Calculated properties

Calculations on BCo6NZn2 in P4/mmm with PBE (remark: doubtful) yield a highest spin moment of any atom of 0.617 μ_B.
With HSE06, we obtain for barium manganese mercury sulfide (Ba2MnHgS4) in P4/mmm (+4.5% shear strain between [100] and [001]) a highest spin moment of any atom of 4.214 μ_B.
Calculations on Rb3Fe2CoF9 in P4/mmm with PBE+U yield a highest spin moment of any atom of 3.790 μ_B.
Calculations on zirconium cobalt phosphide (Zr4CoP) in P4/mcc with PBE yield a highest spin moment of any atom of 0.000 μ_B.
Calculations on CrEuHfKO6 in F-43m with HSE06 yield a highest spin moment of any atom of 6.572 μ_B.
With PBE, we obtain for V3Mn2SbAs3 in P2/m a highest spin moment of any atom of 2.480 μ_B.
With PBE, we obtain for Li8VO6 in R-3 (-2% biaxial strain in the (0001) plane) a highest spin moment of any atom of 0.962 μ_B, an E_strained − E_unstrained of 5.344 meV atom⁻¹ and a mean biaxial stress (tension positive) of -4.881 GPa.
With r2SCAN, we obtain for HfTiV2O8 in Pm a highest spin moment of any atom of 0.955 μ_B.
With PBE+U, we obtain for Gd2Cu5Zn2 intermetallic in R-3m a highest spin moment of any atom of 7.010 μ_B.
Calculations on iron tantalum niobium oxide (Fe2TaNbO8) in Imm2 with PBE+U yield a highest spin moment of any atom of 4.300 μ_B.
With rVV10+U, we obtain for K2MnF6 in Fm-3m (on the lattice of Rb2MnF6) a highest spin moment of any atom of 2.904 μ_B.
Calculations on Y5Co5Ga intermetallic in Cmcm with PBE yield a highest spin moment of any atom of 0.000 μ_B.
Calculations on manganese selenide (MnSe) in R-3m with PBE yield a highest spin moment of any atom of 3.990 μ_B.
Calculations on MnAl intermetallic in Pm-3m (on the lattice of MnPt) with r2SCAN+rVV10 yield a highest spin moment of any atom of 3.441 μ_B. As measured, unstrained MnAl (τ, P4/mmm) has an ordered moment of 1.94 μB (for Mn).
Calculations on cesium manganese vanadium oxide (Cs3Mn2VO6) in P-1 with r2SCAN yield a highest spin moment of any atom of 3.640 μ_B.
Calculations on lithium cobalt fluoride (Li2Co3F8) in R-3m with PBEsol yield a highest spin moment of any atom of 2.615 μ_B.
Calculations on calcium lanthanum ruthenium oxide (Ca2LaRuO6) in R-3 with r2SCAN (remark: not the ground state) yield a highest spin moment of any atom of 1.642 μ_B.
Calculations on Pb2FeTaO6 in Fm-3m (spins alternating (001) planes) with PBEsol yield a highest spin moment of any atom of 3.762 μ_B and an energy relative to the ferromagnetically initialized state of -82.39 meV per Fe atom. When Pb2FeTaO6 (alloy, R3m) is measured, the ordered moment is 3.08 μB (for Fe, 10 K, neutron powder diffraction).
Calculations on La3TiAl2O9 in P4/mmm with PBEsol (remark: doubtful) yield a highest spin moment of any atom of 0.462 μ_B.
With HSEsol, we obtain for copper iron rhodium fluoride (CuFeRh2F12) in P-1 a highest spin moment of any atom of 4.133 μ_B.
Calculations on R-phase BiFeO3 (at 4.5 GPa) with PBE yield a highest spin moment of any atom of 3.666 μ_B. Experiment gives BiFeO3 (rhombohedrally distorted perovskite, R3c) at ambient pressure an ordered moment of 4.11 μB (single crystal, for Fe).
With PBEsol, we obtain for manganese aluminum oxide (MnAlO3) in P-1 a highest spin moment of any atom of 3.459 μ_B.
Calculations on KNa4CrO4 in Pmn21 with r2SCAN yield a highest spin moment of any atom of 2.740 μ_B.
With LDA+U, we obtain for F3Fe2O in Cmcm (+1% biaxial strain in the (001) plane) (remark: not the ground state) a highest spin moment of any atom of 4.058 μ_B.
Calculations on FeLi2P2S6 in P312 (+0.5% biaxial strain in the (0001) plane) with PBE yield a highest spin moment of any atom of 3.399 μ_B.
With PBEsol, we obtain for potassium iron bromide (KFeBr4) in P4/mmm a highest spin moment of any atom of 3.498 μ_B.
Calculations on manganese cobalt tin oxide (MnCoSn2O6) in R3 (+3% biaxial strain in the (0001) plane) with PBE (remark: not the ground state) yield a highest spin moment of any atom of 4.426 μ_B, an E_strained − E_unstrained of 18.85 meV atom⁻¹ and a mean biaxial stress (tension positive) of 8.492 GPa.
With PBEsol, we obtain for cesium chromium fluoride (CsCrF3) in C2/m a highest spin moment of any atom of 3.641 μ_B.
Calculations on barium manganese bismuth oxide (Ba5Mn2BiO10) in I4/mmm with PBE+U yield a highest spin moment of any atom of 3.690 μ_B.
With PBE+U, we obtain for Sr3CoV2O9 in P-3m1 a highest spin moment of any atom of 2.690 μ_B.
With r2SCAN, we obtain for tin vanadium oxide (SnV3O7) in P2_1/m a highest spin moment of any atom of 1.190 μ_B.
Calculations on silver chromium oxide (AgCrO2) in C2/m (-1% biaxial strain in the (100) plane) with PBEsol yield a highest spin moment of any atom of 2.642 μ_B, an E_strained − E_unstrained of 1.941 meV atom⁻¹ and a mean biaxial stress (tension positive) of -2.599 GPa.